DFT results

rhombohedral CaRb<sub>2</sub>Se<sub>2</sub>O<sub>8</sub> [R-3m] by SevenNet-l3i5 (machine-learned potential) -> bulk modulus B 36 GPa
cubic Mn<sub>2</sub>FeAs (manganese iron arsenide) [F-43m], [111] axis strained uniaxially by -0.5% by DFT (PBEsol) -> density of states within about 0.2 eV of the Fermi energy 0.778 states/eV per atom, mean Fermi velocity ⟨v<sub>F</sub>⟩ 1.673 10⁵ m/s, spin polarization around the Fermi energy 96.82 %, maximum spin magnetic moment on a single atom 2.621 μ_B, elastic strain energy 0.304 meV/atom, applied uniaxial stress (σ > 0 for tension) -1.662 GPa
HfN₄Ti₂Y [P2/m] by DFT (r2SCAN) -> average volume per atom 11 Å^3/atom
high-pressure clinoenstatite (magnesium metasilicate), sheared by +3.6% between the [001] and [010] axes by DFT (PBEsol) -> electron band mass 0.41 m₀
Cs2CuMnI5Cl [Fmm2], spins parallel by DFT (r2SCAN) -> maximum spin magnetic moment on a single atom 3.942 μ_B
titanium dioxide(B) by DFT-LDA -> calculated direct band gap 2.954 eV; vs experiment: TiO2 (anatase, I41/amd): smallest direct gap 3.5 eV
monoclinic Hg<sub>3</sub>STe<sub>2</sub> [C2], C2 chemical order, 48% hetero-pairs by MS0 -> hole effective mass m<sub>h</sub>* harmonically averaged over directions 0.647 m₀
tetragonal intermetallic Ba<sub>4</sub>In [I4/m] by DFT (PBEsol) -> bulk modulus B 12 GPa
hexagonal Fe<sub>4</sub>C<sub>2</sub>AsSe [P-6m2] by MACE-MPA-0 (machine-learned potential) -> average volume per atom 11 Å^3/atom
hexagonal boron nitride (BN) [P-6m2], [1-100] axis strained uniaxially by +2% by r2SCAN+rVV10 -> elastic strain energy 9.276 meV/atom, applied uniaxial stress (σ > 0 for tension) 17.18 GPa
trigonal AlB<sub>5</sub>N<sub>6</sub> [P3m1], under 6 GPa by DFT (PBEsol) -> volume change -1.731 %
tetragonal LuBiAl<sub>2</sub>O<sub>6</sub> (lutetium bismuth aluminum oxide) [P4/mmm] by rev-vdW-DF2 -> ΔE<sub>f</sub> -2.8 eV atom⁻¹
tetragonal barium iron niobate (Ba<sub>2</sub>FeNbO<sub>6</sub>) [P4/mmm], initial structure: P4/mmm by LAK -> calculated band gap 0.0 eV
monoclinic intermetallic Pd<sub>4</sub>Ag<sub>5</sub> [C2/m] by EAM (force field) -> bulk modulus B 138 GPa
Ta3Pd [Cmmm], at 4 GPa by hybrid DFT (HSE06) -> density of states within about 0.2 eV of the Fermi energy 0.775 states/eV per atom, mean Fermi velocity ⟨v<sub>F</sub>⟩ 4.666 10⁵ m/s
tetragonal MgMnSe<sub>2</sub> (magnesium manganese selenide) [P-4m2] by TASK -> magnetic moment 1.2 μB/atom
RuIn2 [Fddd] by AM05 -> density of states within about 0.2 eV of the Fermi energy 0.119 states/eV per atom
Ti2TaMoNi2 [P4mm] by DFT (PBEsol) -> ΔE<sub>f</sub> -0.3 eV atom⁻¹
delafossite copper aluminum oxide [R-3m], [1-100] axis strained uniaxially by +3% by DD-PBE0 (remark: doubtful: the result may owe much to the strain of another method's geometry) -> calculated band gap 3.5 eV
hexagonal scandium iodide (ScI<sub>3</sub>) [P6<sub>3</sub>/m] by HISS -> calculated direct band gap 3.190 eV
Cu₄TeSeS₆ [P1] by DFT (PBEsol) (remark: doubtful: it relaxed to a cell whose proportions differ from the given one's by over 8%) -> ΔE<sub>f</sub> -0.1 eV atom⁻¹
hexagonal Al<sub>2</sub>AgAuO<sub>4</sub> (aluminum silver gold oxide) [P-6m2] by AK13 -> electron band mass 0.59 m₀
rhombohedral platinum (Pt) [R-3m] by OFR2 -> average volume per atom 15 Å^3/atom; vs experiment: Pt (Fm-3m): volume 15.09 Å³/atom (diffraction)
cubic intermetallic ZrRu<sub>2</sub>Sn [Fm-3m] by optB86b-vdW -> bulk modulus B 206 GPa